Computed values

According to r2SCAN, the neutral chlorine vacancy (VCl) (4-fold site) in Sc4BBrCl4 in #12 (30-atom host supercell) has a near-Fermi-level density of states (DOS, window half-width ≈ 0.4 eV) of 0.430 states/eV per atom.
Measurements on bulk SiBiTe3 (R-3) find a band gap of 0.25 eV (infrared absorption edge). According to r2SCAN+D3(BJ), a sheet of SiBiTe3 in R-3 (1 layer) has a calculated minimum direct energy gap of 2.019 eV.
When bulk GaAs0.5Sb0.5 (alloy, F-43m) is measured, the band gap is 0.81 eV. At the r2SCAN level, the (100) surface of Ga2AsSb in Pmn21 (10.4 Å film) shows a calculated minimum direct energy gap of 0.937 eV.
According to SOGGA, neutral interstitial zinc (Zn_i) in Ba2MgAg3Zn4 in #115 (30-atom host supercell) has a near-Fermi-level density of states (DOS, window half-width ≈ 0.4 eV) of 0.544 states/eV per atom.
According to optPBE-vdW, the neutral zirconium vacancy (VZr) in CaZr2Pd9 in #123 (24-atom host supercell) has a near-Fermi-level density of states (DOS, window half-width ≈ 0.4 eV) of 0.721 states/eV per atom.
At the HSE12s+SOC level, a neutral O vacancy (site 5 of 7) in Cd2P2O7 in P-1 (44-atom cell) shows a calculated maximum bandgap in the neighbourhood of the Fermi energy of 3.957 eV and a calculated E_gap (HOMO-LUMO) of 3.957 eV.
At the PBEsol level, Sc3ZnS in #63 shows a V/N of 19.4 Å³ per atom.
According to r2SCAN, Pt substituting for Sn in rock-salt SnTe in Fm-3m (1 in 16) has a lattice parameter a of 6.305 angstrom, a mean dopant–neighbour distance over the 6 closest atoms of 2.887 angstrom and an atomic volume change ΔΩ/Ω0 of -3.069 %.
At the mBEEF level, a (110)-oriented surface of TiNb2Mn3 in #123 (4.2 Å slab) (remark: doubtful) shows a near-Fermi-level density of states (DOS, window half-width ≈ 0.2 eV) of 1.000 states/eV per atom, a spin polarization ratio near the Fermi energy of -33.88 % and a maximum site-projected spin moment of 2.775 μ_B.
At the PBEsol level, Mg4Cu8Si4S4SbTe11 in #8 shows a calculated maximum bandgap in the neighbourhood of the Fermi energy of 0.769 eV and a calculated E_gap (HOMO-LUMO) of 0.000 eV.
At the HSE06 level, Ba substituting for Lu (site 2 of 3) in YLuO3 in Cm (1 in 6) shows a substitutional energy of 5.54 eV.
At the r2SCAN level, ScIn2AlN4 in R3m shows a formation energy of -0.77 eV per atom.
According to EAM (force field), PdFe5Pt in #8 has a bulk elastic modulus of 207 GPa.
According to r2SCAN, Bi substituting for Te in Ag2GeSeTe2 in Cm (1 in 12) has a lattice parameter a of 7.533 angstrom, a cell length b of 13.21 angstrom, a lattice parameter c of 7.109 angstrom, a mean dopant–neighbour distance over the 4 closest atoms of 2.792 angstrom and an atomic volume change ΔΩ/Ω0 of 0.209 %.
According to HSE06, a (100)-oriented surface of Nb4W5 in #139 (9.6 Å slab) has an electron work function of 3.84 eV.
At the PBEsol level, Y6In2C in #225 shows a min. optical phonon freq. at Γ (imag. as negative) of 53.91 cm⁻¹.